formula, space group, system, functional, remark, result, experiment
UPdSn, P63/mmc, -, LDA, -, magnetic moment 0.8 μB/atom, -
CoAgCu6, Pmm2, -, HSE06, -, magnetic moment 0.0 μB/atom, -
ZrHfSe2Te2, P2/m, uniaxial [100] strain of +1.5%, rev-vdW-DF2, -, volume 29 Å³/atom, -
copper chromium tantalum sulfide (Cu2Cr3TaS8), R-3m, -, PBEsol, not the ground state, magnetic moment 0.6 μB/atom, -
titanium aluminum carbide (Ti5Al2C3), R-3m, (11-20) in-plane biaxial strain of +2%, HSE12, -, density of states within about 0.2 eV of the Fermi level 0.214 states/eV per atom, -
alpha-Mg2C3, -, (001) in-plane biaxial strain of -2%, rSCAN, -, electron effective mass 0.47 m_e, -
lanthanum titanium nickel germanide (LaTiNi2Ge2), P-3m1, -, BLYP, -, density of states within about 0.2 eV of the Fermi level 0.662 states/eV per atom, -
barium vanadium sulfide (BaVS3), Pm-3m, at 6 gigapascals, PBEsol, -, density of states within about 0.2 eV of the Fermi level 0.507 states/eV per atom; spin polarisation near the Fermi level 15.54 %, -
lanthanum bismuth selenide (La3BiSe2), P-3m1, -, PET-OMat-S (machine-learned potential), -, bulk modulus 59 GPa, -
Fe9Co2Ni, P4/mmm, -, EAM (force field), -, elastic constant C44 118.6 GPa; Poisson's ratio (Hill average) 0.319; longitudinal speed of sound in a polycrystal 5.749 km/s; transverse speed of sound in a polycrystal 2.963 km/s; elastic Debye temperature 436.7 K, -
IrNi5 intermetallic, P-62m, -, HSEsol, doubtful, volume 11 Å³/atom, -
B19 WIr, -, uniaxial [001] strain of -1.2%, PBEsol, -, volume 15 Å³/atom, unstrained WIr (Pmma): volume = 14.78 Å³/atom (diffraction)